Computed values

formula  space group  system  method  average volume per atom [Å³/atom]  observed
NiPtSi  #131  -  hybrid DFT (HSE06)  13.8  -
Sn2Al3RhY3  #189  -  HSE12s  21.6  -
Ga3Pd2  #164  -  r²SCAN-L  16.6  -
Al3CuRu2  #156  -  WC  13.9  -
ordered ZnS0.5Se0.5  #31  -  Stillinger-Weber (force field)  21.4  -
layered LiCoO2  R-3m  -  vdW-DF-C09  8.0  volume = 8.06 Å³/atom (diffraction)
ScInO3  Pmn21  -  vdW-DF2  12.6  -
Sn2Cu2Ni3Co  #69  -  SCAN+rVV10  12.7  -
InPt2Y2  #71  -  DFT (LDA)  20.9  -
MnCo2Sn3  Cmmm  -  r²SCAN+rVV10  17.5  -
aluminum arsenate  #227  -  DFT (PBEsol)  10.5  AlAsO4 (P3121): volume = 13.63 Å³/atom (293 K, diffraction)
SnK2H6  #164  -  hybrid DFT (HSE06)  14.6  -
Ca2SrBr6  P-62m  -  WC  27.3  -
Lu2Te3  P21/m  -  DFT (r2SCAN)  33.8  -
GaInAsSb  #99  +1.5% biaxial strain in the (001) plane  HISS+SOC  26.1  -
Si4C3Ge  #25  +2% biaxial strain in the (001) plane  rev-vdW-DF2  12.8  -
In4Cu2Ni  #166  -  r²SCAN-L  19.7  -
C54 Al2Ru  -  +0.75% uniaxial strain along [010]  DFT (LDA)  13.5  -
ordered Mg0.5Cd0.5Sc  #225  -  hybrid DFT (HSE06)  22.5  -
Zn3Hg3Se5Te  P3m1  -  DFT (r2SCAN)  26.9  -
anti-ReO3 copper(I) nitride  -  -  MACE-MPA-0 (machine-learned potential)  13.9  volume = 13.87 Å³/atom (diffraction)
B2AsN  #115  -  B3PW91  9.5  -
Bi2S2Se  R-3m  +0.8% uniaxial strain along [1-100]  HSE06+D3(BJ)  25.7  -
RuCrNbTa  #99  -  BEEF-vdW  15.4  -
ZrCa2GeN4  #10  at 4 GPa  hybrid DFT (HSE06)  12.1  -
NiMoTi  #107  -  DFT (PBEsol)  13.7  -
CsN2  I4/mmm  -  rev-vdW-DF2  25.3  -
ZrCaB4  #191  -  revTPSS  11.1  -
V2Nb3CN4  #156  -  DFT (PBEsol)  9.9  -
ZrSi2O6  #162  -  rigid-ion Morse (force field)  9.7  -
SO2  Aea2  at 1 GPa  DFT (LDA)  14.1  SO2 (Aea2) at ambient pressure: volume = 18.45 Å³/atom (143 K, diffraction)
SnAu5  #5  -  PET-OMAD-S (machine-learned potential)  17.8  SnAu5 (R32): volume = 17.88 Å³/atom (diffraction)